Simulation summary

Hf3As2S3 (P-62m) by DFT (LDA) -> calculated energy band gap 0.00 eV
InTe (Fm-3m), -0.5% biaxial strain in the (001) plane by revPBE -> calculated energy band gap 0.00 eV [measured: unstrained InTe (tetragonal TlSe-type, I4/mcm): band gap = 0.4 eV (77 K, scanning tunnelling spectroscopy)]
zircon-type scandium phosphate (#141) by DFT-PBEsol -> calculated energy band gap 4.69 eV [measured: optical gap = 7.0 eV (single crystal, excitonic)]
W$_{3}$MoSSe$_{7}$ (#156) by PBE0@PBE -> calculated energy band gap 1.94 eV
Ga$_{4}$Al$_{2}$P$_{3}$As$_{3}$ (#156), +0.5% uniaxial strain along [11-20] by DFT-PBEsol -> calculated energy band gap 0.72 eV
SnWO$_{5}$ (#6) by GW (G₀W₀@PBE) -> calculated energy band gap 1.55 eV
ordered SnS$_{1.5}$Se$_{0.5}$ (#8), at 1.5 GPa by r²SCAN+rVV10 -> calculated energy band gap 0.94 eV
LaAuAl$_{3}$ (#107) by revPBE -> calculated energy band gap 0.00 eV [measured: band gap = 0 eV (a metal, no gap)]
Sc$_{5}$AlN$_{6}$ (#12), +1.6% biaxial strain in the (001) plane, other dimensions held by DFT-PBE -> calculated energy band gap 0.22 eV
r-BN (R3m) by GW (G₀W₀@PBE) -> calculated energy band gap 5.69 eV [measured: optical gap = 5.95 eV (3-layer polytype, 8 K, micro-photoluminescence)]
fluorite-type strontium chloride (#225) by DFT (r2SCAN) -> calculated energy band gap 5.93 eV [measured: band gap = 7.5 eV (Cl K and L2)]
NbW$_{3}$Se$_{8}$ (#187), +3% biaxial strain in the (0001) plane, other dimensions held by DFT (LDA) -> calculated energy band gap 0.00 eV
ordered VS$_{0.5}$Se$_{1.5}$ (#156), on the lattice of W2SSe3 by DFT-PBE -> calculated energy band gap 0.00 eV
LaPbAlHfO$_{6}$ (#216) by HSE03 -> calculated energy band gap 4.50 eV
GaAlN2 (P3m1), -2% biaxial strain in the (0001) plane by GW (G₀W₀@PBE) -> calculated energy band gap 4.38 eV
Pt4Au3 (R3m), +3% uniaxial strain along [0001] by DFT (LDA) -> calculated energy band gap 0.00 eV
calcite-type aluminum orthoborate (#167) by HSEsol -> calculated energy band gap 7.78 eV
B1 vanadium carbide, at 12 GPa by DFT-PBEsol -> calculated energy band gap 0.00 eV [measured: VC (NaCl type, Fm-3m) at ambient pressure: band gap = 0 eV (a metal, no gap)]
ScGe$_{2}$SbS$_{5}$, ultrathin sheet by DFT-PBE -> calculated energy band gap 0.87 eV
ordered Mo$_{0.25}$W$_{0.75}$Se$_{2}$, ultrathin sheet, +1% biaxial strain in its plane by DFT-PBE -> calculated energy band gap 1.39 eV
AlAsNP (P3m1), on the lattice of AlSbNP by r²SCAN+rVV10 -> calculated energy band gap 0.95 eV
antifluorite Li2S (Fm-3m) by DFT (LDA) -> calculated energy band gap 3.17 eV
ordered MoSe$_{0.5}$Te$_{1.5}$ (#6), +2% biaxial strain in the (001) plane by rev-vdW-DF2 -> calculated energy band gap 0.00 eV
WMo3S4Se4 (Pm), +2% biaxial strain in the (001) plane, other dimensions held by HSE06@PBE -> calculated energy band gap 1.00 eV
ordered MoS$_{1.75}$Se$_{0.25}$ (#156), -3% biaxial strain in the (0001) plane by PBE+D3(BJ) -> calculated energy band gap 0.72 eV
WMoSeTe$_{2}$S (#156) by GW (G₀W₀@PBE) (remark: doubtful) -> calculated energy band gap 0.65 eV
ordered WS$_{0.5}$Se$_{1.5}$ (#164), P-3m1 order with 20% unlike pairs by DFT (LDA) -> calculated energy band gap 0.60 eV
AgBr, sheet by DFT-PBE -> calculated energy band gap 1.84 eV
ordered CdS$_{0.5}$Se$_{0.5}$ (#31), +2.4% shear strain between [100] and [010] by PBE0 -> calculated energy band gap 2.41 eV
MgZnSi4O10 (Amm2), on the lattice of MgZnGe4O10 by HSE03 -> calculated energy band gap 3.97 eV
B1 rubidium chloride, at 0.5 GPa by GW (G₀W₀@PBE) -> calculated energy band gap 7.90 eV [measured: RbCl (rocksalt, Fm-3m) at ambient pressure: band gap = 8.2 eV (80 K, direct, Γ15(3/2)-Γ1 interband threshold, optical absorption)]
InGa2P3 (P3m1), -3% uniaxial strain along [0001], other dimensions held by HSE06@PBE -> calculated energy band gap 1.80 eV